DFT results

formula  symmetry  system  experiment  method  calculated band gap [eV]
indium niobate  Cmcm, no. 63  -  -  TASK  5.00
Mo  Im-3m  -  band gap 0 eV (a metal, no gap)  HSE12  0.00
TiReSi  P-62m, no. 189  -  -  HSE  0.00
SbSe2S3F  P1  -  -  evGW0@r2SCAN  1.65
HfZr2S4Se2  P-3m1, no. 164  -  -  HSE06+D3(BJ)  1.10
ZnPbSn2S2Se2  P2/m, no. 10  -  -  HSE  0.00
Ga7As3Sb4  R3m, no. 160  at the lattice parameters of In7As3Sb4  -  DFT-LDA  0.00
ZnCd3Al4As4O4  P1, no. 1  -  -  HSE  1.18
Ti5W4  P-3m1  on the lattice of V5W4  -  GGA-PBEsol  0.00
CaRhAl4Si2  P4/mmm, no. 123  -  -  MS2  0.00
Mg2SSe  R-3m  -  -  HSE  2.88
IrNiSn4  P4/mmm, no. 123  at the lattice parameters of CoNiSn4  -  HISS  0.00
ScNiAl  P-62m, no. 189  -  -  PBEsol+DMFT  0.00
K4TeSe  P4/mmm  -  -  GGA-PBEsol  2.02
Sr2OS  R-3m, no. 166  -  -  HSE  3.47
Mg8SeSTe6  Pm, no. 6  -  -  r²SCAN  3.07
wurtzite ZnO  P63mc  -  band gap 3.2 eV (bulk)  PBEsol+D3  0.69
Mg2HgZn2Se5  R3m, no. 160  +1% strain applied along the [11-20] axis  -  GGA-PBEsol  0.50
SrLaAuSTe2  Cmcm, no. 63  biaxial ε∥ = -1.6%, (001) plane  -  HSE  1.43
ordered Mg0.5Cd0.5Te  P-4m2, no. 115  under 1 GPa pressure  -  r²SCAN  2.08
ZnN6  C2, no. 5  -  -  SCAN0  5.99
boron monosulfide  R3m, no. 160  -  BS (rhombohedral layered r-BS, R-3m): band gap 3.1 eV (powder, 300 K, UV-visible absorption spectroscopy)  evGW@r2SCAN  3.64
KRhS2  P-3m1, no. 164  -  -  HSE  2.22
Ga2In2TeS3Se2  P1, no. 1  -  -  GW (G0W0 from r2SCAN)  2.34